Computed values

Crystal	Symmetry	Case	Method	Remark	Calculated smallest direct gap [eV]	experimental value
antifluorite Mg2Ge	Fm-3m	-	PBEsol	doubtful: the gap is so narrow that the bands may be crossed or inverted	1.033	smallest direct gap 1.64 eV (antifluorite, E0 transition at k = 0, tentative assignment, electroreflectance)
C2SiTi (11-20)	P3m1	9.7 Å thin film	WC	-	0.971	-
HHfN	F-43m	-	HSE06	-	3.307	-
Br5In2K3 (110)	I4/mmm	9.8 Å thin film	PBEsol	-	2.007	-
Cl6NaTl2Y (11-20)	R-3	11.3 Å thin film	HISS	-	5.178	-
ordered W0.4Mo0.6S2	Cm	two-dimensional structure, N = 2 layers	HSE06+D3(BJ)	-	2.183	W0.4Mo0.6S2 (alloy, P63/mmc): optical gap 1.83 eV (film, 5.2 nm, A exciton peak in optical transmission)
HfS	I41md	(110) surface, 17.9 Å film	HSE06	-	0.508	-
Br4K2Sn	C2/m	-	GW (G0W0@r2SCAN)	-	4.228	-
Al3P2Sb (010)	Imm2	12.1 Å thin film	r2SCAN+D4	-	1.165	-
Cd2MgTe3 (110)	Cmc21	4.5 Å thin film	PBEsol	-	2.526	-
ferruccite (sodium tetrafluoroborate)	-	-	HSE06@PBE	-	10.84	-
ordered Mg0.2Cd0.8S (100)	I-4m2	8.2 Å thin film	PBEsol+D3(BJ)	-	1.836	-